Br2Cl3Cs2IS [Fmm2, orthorhombic] was studied in DFT-r2SCAN, where its average I nearest-neighbor distance equals 2.693 Å.
Within rVV10, SnWMoTe6 [Cm] is found to have a lowest zone-center optical phonon frequency (negative if imaginary) of 37.75 cm-1.
AgAlOS3Zn2 [Cm, monoclinic] was studied in r2SCAN+D4, where its electron effective mass equals 0.23 m_e.
AlGaS3 [Cc, monoclinic] was studied in PET-OMat-S (machine-learned potential), where its GH equals 23.53 GPa, its Young's modulus (Voigt–Reuss–Hill average) equals 56.13 GPa, its ν (Hill average) equals 0.193, its longitudinal wave speed cL in a polycrystal equals 4.687 km/s, its vt (polycrystal) equals 2.892 km/s and its elastic-constant Debye temperature TD equals 335.1 K.
Within DFT-HSE06, RaAuSeF [P4/nmm] (-0.5% biaxial strain in the (110) plane) is found to have an out-of-plane strain ε⊥ for the (110) orientation of 0.649 %.
Within PBEsol on HSE06 bands + SOC, half-Heusler PtSnZr (uniaxially strained by -3% along [001]) is found to have an isotropically averaged electron mobility μe at room temperature of 94.82 cm²/Vs, a μn (∥ stress, 300 K) of 70.62 cm²/Vs, a mean electron mobility transverse to the applied stress at room temperature of 106.9 cm²/Vs, a one-third of the trace of the hole mobility tensor at room temperature of 239.6 cm²/Vs, a hole mobility parallel to the applied stress at room temperature of 281.5 cm²/Vs and a mean transverse hole mobility μh (⊥ loading axis, T = 300 K) of 218.6 cm²/Vs.
Mg2OS3Zr [Cm, monoclinic] was studied in DFT-r2SCAN, where its lowest zone-center optical phonon frequency (negative if imaginary) equals 90.06 cm-1, its ⟨ε∞⟩ equals 4.646 and its orientationally averaged refractive index in the long-wavelength limit equals 2.155.
Within rigid-ion Morse (force field), Mg2O3Zn [Cmc2_1, orthorhombic] is found to have an energy relative to the composition-weighted average of ZnO and MgO in their P63mc forms of -0.935 meV/atom.
Within r2SCAN+D3(BJ)-ATM, As2Ga2In5P5 [R3m, rhombohedral] is found to have an E_form of -0.4 eV atom⁻¹.
Ti2Pt2GeSn [R3m] was studied in DFT-PBEsol, where its lowest zone-center optical phonon frequency (negative if imaginary) equals 81.11 cm-1.
Within DFT-r2SCAN, Ba2OTe [P4/nmm, tetragonal] (+4.5% [001]/[100] shear strain) is found to have a static dielectric constant of 16.
BeHg3S4 [I-42m, tetragonal] (ε_biax = -0.5% in the (001) plane) was studied in HISS, where its lowest zone-center optical phonon frequency (negative if imaginary) equals 36.75 cm-1.
wolframite-type NiMoO4 [P2/c] (-3% biaxial strain in the (001) plane) was studied in DFT-PBEsol (remark: not the ground state; without LO-TO splitting), where its highest-frequency Γ mode without LO–TO splitting equals 796 cm-1. As measured, unstrained NiMoO4 (P2/c) has a highest zone-centre phonon of 852 cm⁻¹ (polycrystal, 295 K, Raman spectroscopy).
Within mBEEF, BiO4Y [C2/c, monoclinic] is found to have a reciprocal of the direction-averaged inverse hole effective mass of 3.502 m_e.
Within PET-OMAD-S (machine-learned potential), CsRbS [R-3m, rhombohedral] is found to have a GH of 5.93 GPa, a Young's modulus (Voigt–Reuss–Hill average) of 15.81 GPa, a C11 of 22.40 GPa, a C12 of 11.71 GPa, a C13 of 12.71 GPa and a C33 of 22.65 GPa.
GeN2Nb4Si [P-6m2, hexagonal] was studied in DFT-r2SCAN, where its intrinsic resistivity at 300 K equals 45 μΩ cm.
Within MACE-MPA-0 (machine-learned potential), Mg4Bi6O13 [Amm2] (remark: without LO-TO splitting) is found to have a highest-frequency Γ mode without LO–TO splitting of 681 cm-1.
Within PBEsol+DMFT, Ni2W [Immm, orthorhombic] is found to have a computed electronic band gap of 0.0 eV.
BaAuSi [Pmma] was studied in DFT-PBEsol, where its vt (polycrystal) equals 1.830 km/s and its elastic-constant Debye temperature TD equals 205.3 K.
Within mTASK, A15 IrV3 (ε_biax = +2.4% in the (111) plane) is found to have a computed electronic band gap of 0.0 eV. Experimentally, unstrained IrV3 (A15, Pm-3n) has a band gap of 0 eV (a metal, no gap).
CNS2Y4 [P2/m, monoclinic] was studied in vdW-DF, where its E_form equals -1.9 eV atom⁻¹.
Within HISS, AlC2Nb4P [P-6m2, hexagonal] is found to have an average DOS within approximately ±0.2 eV of the Fermi level of 0.304 states/eV per atom.
Within DFT-r2SCAN, In2Ir [C2/m, monoclinic] (ε_biax = +3% in the (001) plane) is found to have a computed electronic band gap of 0.0 eV.
Cd4ZnTe5 [I-4m2] was studied in PET-OMAD-S (machine-learned potential), where its C44 equals 21.20 GPa, its ν (Hill average) equals 0.338, its longitudinal wave speed cL in a polycrystal equals 3.252 km/s, its vt (polycrystal) equals 1.611 km/s and its elastic-constant Debye temperature TD equals 167.9 K.